NaBe4SbO7 (P63mc), (0001) surface, ending in Be over NaO3, from the bulk band edges by r²SCAN → VBM depth below vacuum 6.4 eV
C10H8CoN8O2 (P-1), (100) surface, ending in N over N and 2 C, from the bulk band edges by r2SCAN+rVV10 → VBM depth below vacuum 6.2 eV
rutile (TiO₂), (110)-oriented surface, outermost layer O, subsurface Ti₂O₂, from the bulk band edges by HSE06 → VBM depth below vacuum 8.3 eV; vs observed: ionisation energy = 8.2 eV ((110) face)
Cu2SiTe3 (Cc), (021) surface, ending in half a plane of Te over Cu, Te and Cu, from the bulk band edges by HSE06 → VBM depth below vacuum 5.2 eV
BaMnP₂O₇ (011) (P2₁/c), outermost layer Ba, subsurface O, Mn and O, from the bulk band edges by HSE06 → VBM depth below vacuum 5.7 eV
AgAsS (100) (Pnma), outermost layer Ag, subsurface S, from the bulk band edges by r²SCAN → VBM depth below vacuum 4.7 eV
YRuO₄ (101̄) (P2₁/c), outermost layer Y, subsurface RuO, from the bulk band edges by HSE06 → VBM depth below vacuum 6.3 eV
TlPbI₃ (011) (Cmcm), outermost layer I, subsurface I and I, from the bulk band edges by r2SCAN+rVV10 → VBM depth below vacuum 6.4 eV
Sr₃ScSb₃ (100) (P2₁/c), outermost layer SrSb, subsurface Sr, from the bulk band edges by r2SCAN+rVV10 → VBM depth below vacuum 4.3 eV
AgMo₃O₆(PO₄)₂ (101̄) (P2₁/m), outermost layer O, subsurface MoO₃, from the bulk band edges by r2SCAN+U → VBM depth below vacuum 7.0 eV
CsNb(PO₄)₂ (101) (C2/m), outermost layer O, subsurface O and 2 O, from the bulk band edges by r²SCAN → VBM depth below vacuum 7.9 eV
ZnBeS₂ (110) (Pna2₁), outermost layer ZnS, subsurface ZnS, from the bulk band edges by HSE06 → VBM depth below vacuum 6.7 eV
MgS₂O₇ (101) (P1̄), outermost layer 2 O, subsurface SO₂, from the bulk band edges by HSE06 → VBM depth below vacuum 10.2 eV
MgFe₂O₄ (001) (Cmcm), outermost layer MgO, subsurface O, from the bulk band edges by r2SCAN+U → VBM depth below vacuum 6.4 eV
ZnPt(CN)₄ (102) (P4₂/mcm), outermost layer CN, subsurface CN and ZnPt, from the bulk band edges by HSE06 → VBM depth below vacuum 8.2 eV
AgCd₂AlTe₄ (101) (I4̄2m), outermost layer half a layer of Ag, subsurface Te, from the bulk band edges by r2SCAN+rVV10 → VBM depth below vacuum 5.4 eV